Computed values

Task: estimate the HSEsol result for a sheet of beta-InSe [P63/mmc] (1 layer).
Answer: calculated band gap 2.43 eV
Experiment gives InSe (P63/mmc) a band gap of 1.34 eV (as the energy of the lowest free exciton, at 17 K, by optical absorption, on a single crystal).

Task: estimate the r²SCAN result for a TaW₂Mo₂(100) slab [C2/m] (6.5 Å thick).
Answer: calculated band gap 0.00 eV

Q: What does PBE give for a tetragonal Pt₂Si(100) slab (9.8 Å thick) (remark: doubtful: it includes the strain energy of another functional's geometry)?
A: The surface energy is 1.48 J/m2.

Q: What does r²SCAN+SOC give for an ordered Hf₀.₅Ti₀.₅Si(110) slab [Pmc2₁] (9.0 Å thick)?
A: The density of states within about 0.2 eV of the Fermi level is 0.681 states/eV per atom.